DFT results

Within DFT-HSE06, the lead gold mercury antimonide Pb3Au2Hg2Sb4 (space group P-3m1) (using the Ca3Au2Hg2Sb4 cell parameters) is found to have a calculated band gap of 0.0 eV.

Within DFT-HSE06, Ge2Si5C (space group P3m1) (12 GPa) is found to have a calculated band gap of 0.0 eV.

Within DFT-HSE06, Mg2ZnBN3 (space group P6_3/mmc) ((0001) in-plane biaxial strain of -0.75%) is found to have a calculated band gap of 2.1 eV.

Within HSE06+D3(BJ), Ce2GeBr2 (space group P-3m1) (remark: doubtful) is found to have a calculated band gap of 0.5 eV.

C12H6N2O2S2 (space group P2_1/c) (4 GPa) was studied in r2SCAN0, where its calculated band gap equals 2.2 eV.

Within r2SCANh, AuSb3O6 (space group P2/m) (15 GPa) is found to have a calculated band gap of 1.2 eV.

Within HSE06+D3(BJ), Li2TeCl6 (space group P-31m) (P-31m order with 67% unlike pairs) is found to have a calculated band gap of 3.4 eV.

Within vdW-DF3-opt1, ordered Sn0.5Ge0.125Si0.375 (space group P3m1) is found to have a calculated band gap of 0.0 eV.

Within DFT-r2SCAN, the hafnium carbide HfC12 (space group Fm-3m) (using the HfB12 cell parameters) is found to have a calculated band gap of 0.0 eV.

Within WC, the scandium fluoride ScF3 (space group P6_3/mmc) is found to have a calculated band gap of 4.8 eV.

the cesium niobium oxide Cs3NbO4 (space group Imm2) ((001) in-plane biaxial strain of -0.75%) was studied in DFT-HSE06, where its calculated band gap equals 4.8 eV.

Within rev-vdW-DF2, the lead magnesium selenide PbMgSe2 (space group Pmmn) (shear strain of +4.5% between the [010] and [100] directions) is found to have a calculated band gap of 0.8 eV.

Cd3MnS3Se (space group Amm2) ((001) plane strained biaxially by +2%, remaining dimensions unchanged) was studied in PBEsol+DMFT, where its calculated band gap equals 1.7 eV.

Within revTPSS, ordered TiSe0.75S0.25 (space group C2) is found to have a calculated band gap of 0.0 eV.

Sb2S2Se (space group R3m) was studied in vdW-DF, where its calculated band gap equals 0.5 eV. As measured, Sb2S2Se (alloy, Pnma) has a band gap of 1.42 eV (film, optical transmission).

ordered Cd0.125Zn0.875O (space group P3m1) ((11-20) in-plane biaxial strain of +1%) was studied in DFT-r2SCAN, where its calculated band gap equals 0.5 eV.

MgCu2GeTe4 (space group Fmm2) was studied in DFT-HSE06, where its calculated band gap equals 0.9 eV.

Within optPBE-vdW, 6H-Ba3SrTa2O9 (6 GPa) is found to have a calculated band gap of 4.0 eV.

Within GW (G0W0 from r2SCAN), cyclohexasulfur (S) is found to have a calculated band gap of 4.1 eV. Measurements on S (Fddd) find a band gap of 2.65 eV (direct).

Mn3Ge (space group Pm-3m) (spins parallel) was studied in r2SCAN+SOC, where its calculated band gap equals 0.0 eV. In experiments on Mn3Ge (phase not stated), the band gap is 0 eV (a metal, no gap).

Al2W3O12 (space group Pbcn) was studied in r2SCAN+D3(BJ)-ATM, where its calculated band gap equals 5.0 eV.

Pd5SnTe2 (space group I4/mmm) (+2% biaxial strain in the (001) plane) was studied in HSE06+D3(BJ), where its calculated band gap equals 0.0 eV.

Y2WMoSi2C (space group Cm) was studied in DFT-HSE06, where its calculated band gap equals 0.0 eV.

Si2SbTe2Se (space group Pm) was studied in optB88-vdW, where its calculated band gap equals 0.0 eV.

Within DFT-HSE06, intermetallic Ni3PtAg5 (space group Imm2) (spin-polarized, FM) is found to have a calculated band gap of 0.0 eV.

A sheet of Ge2S3Te was studied in DFT-PBEsol, where its calculated band gap equals 0.0 eV.

Within r2SCAN+D3(BJ), C14H4S12 (space group P-1) is found to have a calculated band gap of 1.2 eV.

Within PBEsol+DMFT, L12 CoPt3 (+0.5% [001] uniaxial strain) is found to have a calculated band gap of 0.0 eV.

Within WC, intermetallic Ba2PtNi3 (space group R-3m) is found to have a calculated band gap of 0.0 eV.

Within DFT-PBEsol, Hg6Se5Te (space group P-3m1) is found to have a calculated band gap of 0.0 eV.

Mo3WO12 (space group Cm) was studied in LC-ωPBE, where its calculated band gap equals 8.3 eV.

Within DFT-HSE06, MgCu2SiSe4 (space group Pmn21) is found to have a calculated band gap of 2.1 eV.